Crystal; Symmetry; Case; Method; Remark; Result; expt.
HfZrGeSiO8; I-4; +1.6% biaxial strain in the (001) plane; GGA-PBE; doubtful; direction-averaged hole mass mh (harmonic mean) 1.571 m₀; -
trigonal CoAgCuPd intermetallic; No. 156; (0001) biaxial strain, ε = +2.4%; GGA-PBE; -; total magnetic moment per atom 0.5 μB/atom; -
CdTe (cadmium telluride); -; (001) biaxial strain, ε = +1.5%; WC+SOC; -; calculated min. direct gap 0.179 eV; unstrained CdTe (F-43m): band gap 1.45 eV (298 K)
orthorhombic NaCaAsO4; No. 62; lattice fixed to that of NaMnAsO4; DFT-LDA; -; calculated min. direct gap 3.748 eV; -
MgZnO2; Cmmm; -0.8% biaxial strain in the (001) plane; HSE06@PBE; -; calculated VBM–CBM gap 3.6 eV; Mg0.5Zn0.5O (alloy): band gap 4.5 eV (film)
hexagonal WP (tungsten phosphide); No. 186; -; rev-vdW-DF2; -; cell volume per atom 16 Å3/atom; WP (Pnma): volume 14.39 Å³/atom (diffraction)
trigonal ordered Cd0.5Hg0.5Se0.5Te0.5; No. 156; -; GGA-PBE; -; cell volume per atom 33 Å3/atom; -
HfV3S4O4; Cmmm; -; GGA-PBE; -; "DOS near EF (about ±0.4 eV) 0.497 states/eV per atom; spin polarization near EF 71.54 %"; -